{"compound": "MgPd2Zn2", "space_group": "P4/mbm", "method": "r2SCAN meta-GGA", "400–700 nm absorption cross section per volume of a sphere in water in the small-particle limit [μm²/μm³]": 22, "700–1350 nm absorption cross section per volume of a sphere in water in the small-particle limit [μm²/μm³]": 6.9}
{"compound": "BaB2O4", "space_group": "Imma", "method": "r²SCAN shifted to the HSE06 gap", "lowest photon energy with direct absorption coefficient α_dir ≥ 1 μm⁻¹ [eV]": 7.50, "computed absorption threshold measured from the band-gap energy [eV]": 0.66, "lowest photon energy with direct absorption coefficient α_dir ≥ 10 μm⁻¹ [eV]": 7.81, "absorption coefficient at 589 nm from direct transitions [per μm]": 0.00, "η_max of an ideal 0.5 μm thick solar cell (direct transitions only) [%]": 0.0}
{"compound": "C5H11F3N2", "space_group": "P-1", "method": "r²SCAN+rVV10", "energy separation between the two highest valence bands [eV]": 0.34}
{"compound": "Bi3In3Y10", "space_group": "P-62m", "method": "r2SCAN meta-GGA", "C11 [GPa]": 130, "C12 [GPa]": 43.8, "C13 [GPa]": 27.1, "C33 [GPa]": 101, "C44 [GPa]": 39.5}
{"compound": "GePd3Sn4Sr2", "space_group": "P-4m2", "method": "r2SCAN meta-GGA", "ħω_p (intraband, unscreened) [eV]": 4.24, "smallest principal Drude plasma energy ħω_p [eV]": 2.28, "ħω of the lowest plasmon [eV]": 12.12, "negative of the ratio of the real to the imaginary part of the permittivity at 633 nm": 0.70, "solar absorptance of an opaque sample [%]": 37, "visible transmittance T_vis at a film thickness of 10 nm [%]": 38}
{"compound": "NaAuBr4·2H2O", "space_group": "Pnma", "method": "r²SCAN+rVV10", "hole density-of-states effective mass [m₀]": 7.8, "effective density of states for holes at T = 300 K [cm^-3]": 5.4e+20, "energy separation between the two highest valence bands [eV]": 0.00}
{"compound": "Na2MnRh2Se6", "space_group": "C2/m", "method": "r2SCAN meta-GGA", "energy above the convex hull [meV/atom]": 23, "E_coh [eV atom⁻¹]": 3.66, "calculated density [g/cm3]": 5.34}
{"compound": "Nd6O12Pu", "space_group": "R-3", "method": "r2SCAN meta-GGA", "Pu local moment (4f moments not included) [μB]": 2.09}
{"compound": "Ba2NpRhS6", "space_group": "C2/m", "method": "r2SCAN meta-GGA", "electron DOS effective mass [m₀]": 2.8, "electron effective density of states (Nc) at 300 K [cm^-3]": 1.2e+20, "energy of the next same-spin conduction band above the lowest conduction band [eV]": 0.02, "energy distance to the bottom of the conduction band of opposite spin [eV]": 0.75, "effective mass of holes [m₀]": 4.4, "hole density-of-states effective mass [m₀]": 2.8}
{"compound": "Na3Te6ThTi2", "space_group": "C2/m", "method": "r²SCAN+rVV10", "Th local moment [μB]": 0.09, "Ti local moment [μB]": 1.24}
{"compound": "Cu2Ge4Y3", "space_group": "C2/m", "method": "r2SCAN meta-GGA", "reflectivity for light of wavelength 450 nm [%]": 43, "reflectivity for light of wavelength 550 nm [%]": 48, "reflectivity for light of wavelength 633 nm [%]": 51, "reflectivity for light of wavelength 650 nm [%]": 50}
{"compound": "P2Sn", "space_group": "Cmmm", "method": "r2SCAN meta-GGA", "CIELAB lightness": 75, "colour parameter a*": -1, "CIELAB yellow-blue coordinate b*": 7, "C* (CIELAB color)": 7}
{"compound": "FeNb2Ta", "space_group": "I4/mmm", "method": "r2SCAN meta-GGA", "shortest Nb–Fe bond length [Å]": 2.72, "shortest Ta–Fe bond length [Å]": 2.72, "shortest Nb–Nb bond length [Å]": 2.82}
{"compound": "α-Bi2O3", "space_group": "P21/c", "method": "r2SCAN meta-GGA", "slope of E_g versus pressure [meV/GPa]": -59.1, "computed band-gap deformation potential dE_g/d ln V [eV]": 2.93, "computed derivative of the smallest direct gap with respect to ln V [eV]": 2.23, "K [GPa]": 49.5, "observed": "bulk modulus 85.4 GPa (alpha, monoclinic, powder, 300 K, high-pressure synchrotron XRD)"}
{"compound": "CrO12SbSe4", "space_group": "P21/c", "method": "HSE06 hybrid DFT", "computed E_g [eV]": 3.97}
{"compound": "Bi2CuS5Sb", "space_group": "Cmc21", "method": "r2SCAN meta-GGA", "electron occupation of the 6s subshell per bismuth atom": 1.9, "normalized first moment of the occupied Bi 6s projected density of states about the VBM [eV]": -10.79, "electron occupation of the 6p subshell per bismuth atom": 2.2, "electron occupation of the 3d subshell per copper atom": 9.7, "normalized first moment of the occupied Cu 3d projected density of states about the VBM [eV]": -1.60, "electron occupation of the 5s subshell per antimony atom": 1.9}